DFT results

HSE06 hybrid DFT run on Tl2YOsO7 (Cmmm) finished: theoretical band-gap energy = 0.81 eV
r2SCAN+rVV10 run on CuInZrTe4 (Cm) finished: mean atomic volume = 30.1 A^3/atom
r2SCAN+rVV10 run on aluminum arsenide (AlAs) finished: magnetic moment = 0.00 μB per atom
r2SCAN+U run on cubic manganese dioxide (MnO₂) (#205) finished: theoretical E_g^dir = 1.14 eV [lab value: MnO2 (P42/mnm): band gap 0.26 eV (powder)]
r2SCAN meta-GGA run on hexagonal Ba2 Bi1 Fe4 K1 O10 (#186) finished: mean atomic volume = 15.9 A^3/atom
r2SCAN+U run on La3TiO6 (Cmc21) finished: D_calc = 5.76 g/cm3, energy relative to competing phases = 75 meV/atom
r2SCAN+rVV10 run on trigonal Sb1 Ta1 Te6 V1 (#143) finished: theoretical band-gap energy = 0.00 eV
r2SCAN meta-GGA run on trigonal ordered Zr₀.₅Ti₁.₅Mn₃Co (#156), (0001) face finished: specific surface energy = 2.34 J m-2
r2SCAN+U run on rhombohedral Nb3 O6 Ti1 (#148) finished: mean atomic volume = 13.1 A^3/atom
r2SCAN+rVV10 run on MnSb2Se5 (P-1) finished: theoretical band-gap energy = 0.00 eV
r2SCAN meta-GGA run on hexagonal Ca1 Na1 Sb1 (#189) finished: half-Heusler (C1_b) relative energy E_rel = 3 meV/atom
r2SCAN+rVV10 run on orthorhombic Rh1 S4 V1 (#62) finished: mean atomic volume = 16.9 A^3/atom
PBEsol+DMFT at 600 K with a fixed double counting run on triclinic C3 Cu2 S3 (#2) finished: minimum of the magnetic-ion character at the VBM and at the CBM (DMFT, 0 if gapless or if the gap is set by a wide band) = 0.00 %
r2SCAN meta-GGA run on monoclinic Al6 Cu5 Li1 Te12 (#5) finished: shear modulus μ = 24 GPa, Young's modulus E = 62 GPa
r2SCAN+rVV10 run on orthorhombic Mo1 Se6 V2 (#63) finished: largest atomic magnetic moment = 1.01 μ_B, μ_0M = 0.00 T, unsigned degree of spin polarisation at E_F = 0.00 %, energy gain of the FM state over the most stable alternative spin configuration = -6 meV per magnetic atom
r2SCAN meta-GGA run on Fe5N (P2/m) finished: magnetic moment = 2.25 μB per atom
r2SCAN+rVV10 run on YBi2SbTe6 (P4/mmm) finished: D_calc = 6.38 g/cm3, energy relative to competing phases = 279 meV/atom, cohesive energy per atom = 3.04 eV atom⁻¹, total DOS at the Fermi energy = 0.32 per eV per atom
r2SCAN+rVV10 run on MgCoSb6 (C2/m) finished: D_calc = 6.34 g/cm3, energy relative to competing phases = 117 meV/atom, cohesive energy per atom = 3.01 eV atom⁻¹, total DOS at the Fermi energy = 0.23 per eV per atom
r2SCAN meta-GGA run on orthorhombic indium (In) (#64) finished: D_calc = 6.60 g/cm3, cohesive energy per atom = 2.42 eV atom⁻¹, total DOS at the Fermi energy = 0.219 per eV per atom [lab value: In (A6, I4/mmm): density 7.31 g/cm³ (298 K); In (I4/mmm): cohesive energy 58 kcal/mol (298 K)]
r2SCAN meta-GGA run on La2Re2O7 (Fd-3m) finished: energy gain ΔE of the lowest spin order identified, collinear or noncollinear, vs. the candidate's own order = 0.0 meV per magnetic atom, frozen-geometry noncollinear (NCL) energy gain = 0.0 meV per magnetic atom, energy lowering from the most stable collinear to a non-collinear spin structure = 0.0 meV per magnetic atom, energy gain of noncoplanar order over the lowest coplanar or collinear state = 0.0 meV per magnetic atom, E_FM − E_min (minimum over collinear and non-collinear orders) = 111 meV per magnetic atom, magnetisation with non-collinear order allowed = 0.00 T
r2SCAN+U run on orthorhombic nickel(II) fluoride (NiF₂) (#60) finished: theoretical band-gap energy = 4.92 eV [lab value: NiF2 (P42/mnm): band gap 9.0 eV]
r2SCAN meta-GGA run on monoclinic Hf2 N3 Ni1 (#12) finished: mean atomic volume = 12.7 A^3/atom
r2SCAN+rVV10 run on triclinic Mg2 O6 P1 Y1 (#2) finished: ΔE_f = -3.13 eV atom⁻¹
r2SCAN meta-GGA run on cubic Be1 Cs2 Mo1 O4 (#216) finished: mean atomic volume = 17.4 A^3/atom